Sc₃FeO in Pm3̄m was studied in r2SCAN+rVV10, where its magnetic moment equals 0.2 μB/atom.
InBNP in P3m1 (at a pressure of 10 GPa) was studied in vdW-DF-cx, where its volume equals 13 Å³/atom.
Within PBEsol, MgB₂SeS₃ in Cm (biaxially strained by +2.25% in the (100) plane) is found to have a volume of 18 Å³/atom.
Mg₆S₅Se in P3̄m1 was studied in HSE03, where its theoretical smallest direct gap equals 3.678 eV.
Within LDA, SiBiTe3 in R-3 is found to have a volume of 32 Å³/atom.
Within GW (G0W0 from HSE06), Ba2SrPbSe4 in P2/m (+2.25% biaxial strain in the (001) plane) is found to have a theoretical smallest direct gap of 3.253 eV.
As measured, Lu3InN (Pm-3m) has a volume of 20.39 Å³/atom (diffraction). Within PET-OMat-S (machine-learned potential), antiperovskite Lu3InN in Pm-3m is found to have a volume of 21 Å³/atom.
HfMoSn₂S₈ in C2/m (biaxially strained by +0.75% in the (010) plane) was studied in HSE06, where its theoretical band gap equals 0.0 eV.
Within HSE06, Zn₂Cd₂SSe₂Te in Amm2 is found to have a formation energy of -0.7 eV/atom.
Within HSE06, MgYPtGe₂ in I4̄m2 (remark: without LO-TO splitting) is found to have a highest zone-center phonon of 318 cm-1.
Within SevenNet-l3i5 (machine-learned potential), BeZnGe₂As₄ in I4̄ is found to have a volume of 22 Å³/atom.
SnSb2Te4 in R-3m (-2.4% biaxial strain in the (0001) plane) was studied in LDA, where its lowest optical phonon at the zone centre (negative if imaginary) equals 38.24 cm⁻¹.
K₂TaNbO₆ in Imm2 was studied in PET-OMAD-S (machine-learned potential) (remark: doubtful: the cell and its end members may not have kept one structure), where its energy of mixing from KNbO3 and KTaO3 in the Amm2 structure equals 2.847 meV/atom.
Within MS-PBEl, Mn3Pb in Pm-3m (remark: not the ground state) is found to have a volume of 17 Å³/atom.
Within DD-r2SCANH, Rb₂Pt₃Te₄ in Fmmm is found to have a theoretical band gap of 1.6 eV.
As measured, SnS (Pnma) has a band gap of 1.08 eV (300 K, optical absorption). alpha-SnS in Pnma was studied in HSE06, where its theoretical band gap equals 1.3 eV.
Within PBEsol, beta-BeO is found to have a median energy of the optical transitions of 13.69 eV.
K3TeO3F3 in R3 was studied in r2SCAN+D4, where its static dielectric constant equals 6.
Sc2C in I41/amd (on the lattice of Sc2O) was studied in PBEsol, where its density of states within about 0.2 eV of the Fermi level equals 0.748 states/eV per atom, its Drude plasma energy (mean over directions) equals 2.637 eV, its Drude plasma energy (in the basal plane) equals 2.734 eV, its Drude plasma energy (along c) equals 2.433 eV, its resistivity times mean free path, ρλ (mean over directions) equals 17.19 10⁻¹⁶ Ω m² and its resistivity times mean free path, ρλ (in the basal plane) equals 15.27 10⁻¹⁶ Ω m².
Within r2SCAN, Ti₂HfN₃ in Immm is found to have an electron-phonon coupling constant λ of 0.860 and an electrons' mean free path at 300 K of 3.146 nm.
Ba2Al2Se5 in P-3m1 was studied in optB88-vdW, where its volume equals 32 Å³/atom.
Within PBEsol, SrTaO₃ in Imma is found to have a theoretical band gap of 0.0 eV.
Within HISS, CaCu₂Zn₂B in P4/mmm is found to have an elastic constant C33 of 153.1 GPa, an elastic constant C44 of 50.88 GPa, a Poisson's ratio (Hill average) of 0.281, a longitudinal speed of sound in a polycrystal of 5.123 km/s, a transverse speed of sound in a polycrystal of 2.825 km/s and an elastic Debye temperature of 377.5 K.
Within r2SCAN+rVV10+SOC, TaNbP₂ in Pmm2 is found to have a density of states within about 0.2 eV of the Fermi level of 0.091 states/eV per atom.